We ran r2SCAN+rVV10 on Ca2 Ge1 Sn1 Te4 [Imma, no. 74] (ISPIN = 1) and found that its mean atomic volume is 30.8 Å³/atom.

When alpha-CF4 [C2/c, no. 15] is calculated with optB86b-vdW, the mean atomic volume is 13.0 Å³/atom. When it is measured, the volume is 13.28 Å³/atom (diffraction).

When Ge3 Na7 Se7 [P-1, no. 2] is calculated with r2SCAN+rVV10, the mean atomic volume is 24.8 Å³/atom.

When Al1 N5 Ti4 [P3m1, no. 156] is calculated with DFT-r2SCAN, the mean atomic volume is 9.7 Å³/atom.

When Pd1 S2 [P21/c, no. 14] is calculated with r2SCAN+rVV10, the mean atomic volume is 19.1 Å³/atom. As measured, Pd1 S2 (Pbca) has a volume of 18.99 Å³/atom (diffraction).

We ran DFT-r2SCAN on Zr6NbN8 [Cm] and found that its mean atomic volume is 12.4 Å³/atom.

When Br8 Cd1 Hg3 [R-3m, no. 166] is calculated with r2SCAN+rVV10, the mean atomic volume is 29.9 Å³/atom.

We ran DFT-r2SCAN on O4 Sb1 Ta1 [C2/c, no. 15] and found that its mean atomic volume is 13.2 Å³/atom. Measurements on O4 Sb1 Ta1 (Pnna) find a volume of 13.37 Å³/atom (diffraction).